Calculated properties

wurtzite CdS by DFT-LDA => theoretical widest gap near the Fermi level 1.026 eV, theoretical gap between filled and empty levels 1.026 eV [expt.: band gap = 2.42 eV]
hexagonal SnGe (tin germanide) [P6_3mc] by DFT (PBE) => density of states within about 0.4 eV of the Fermi level 0.088 states/eV per atom
cubic intermetallic K2TlIn [F-43m], (110) surface, slab thickness = 5.8 Å by DFT (PBEsol) => ionization potential 1.0 eV
rhombohedral SnSb2Te4 [R-3m], 2D sheet, 2L by rev-vdW-DF2 => electron affinity 4.5 eV
Si, (110) surface, 7.7 Å slab, dangling bonds saturated with H by DFT-LDA => theoretical smallest direct gap 1.083 eV [expt.: bulk Si (diamond, Fd-3m): smallest direct gap = 3.4 eV (approximate)]
orthorhombic intermetallic CoFe [Imma], (001) surface, slab thickness = 11.9 Å by EAM (force field) => surface energy 1.8 J/m2
orthorhombic WMoO6 (tungsten molybdenum oxide) [Cmm2] by WC (remark: doubtful: it includes the strain energy of another functional's geometry) => formation energy -2.1 eV/atom
cubic intermetallic NaPb3 [Pm-3m], (111) surface, slab thickness = 11.2 Å by DFT (PBEsol) => surface energy 0.4 J/m2
monoclinic In2S2Se [C2], (100) surface, slab thickness = 9.9 Å by r2SCAN+D3(BJ) => theoretical band gap 1.3 eV
orthorhombic Ga2Al2As3Sb [Pmm2] by DFT (r2SCAN) (remark: doubtful) => hole mass (harmonic mean over directions) 0.177 m_e
orthorhombic W4Ge3Si5 [Amm2], Al at the Ge position (Al_Ge) (site 2 of 3), 1 of 6 replaced by PET-OMat-S (machine-learned potential) => substitution energy -0.6 eV
VWCo2Si2 [Pmc21] by DFT (PBEsol) (remark: without LO-TO splitting) => highest zone-center phonon 478 cm-1
trigonal CdMgS2 (cadmium magnesium sulfide) [P3m1], (11-20) surface, slab thickness = 4.1 Å by DFT-LDA => theoretical band gap 2.9 eV
tetragonal intermetallic TiNiAl2 [I4/mmm] by DFT (PBE) => formation energy -0.3 eV/atom
hexagonal Ge3Si3N8 [P-6], In at the Si position (In_Si), 1 of 6 replaced by DFT (PBEsol) => lattice constant a 7.973 Å, lattice constant c 3.041 Å, mean distance from the doped site to its 4 nearest neighbours 2.031 Å, change in volume per atom 4.956 %
Hf3TiC4 [R-3m] by DFT-LDA => lattice constant a 3.191 Å, lattice constant c 31.14 Å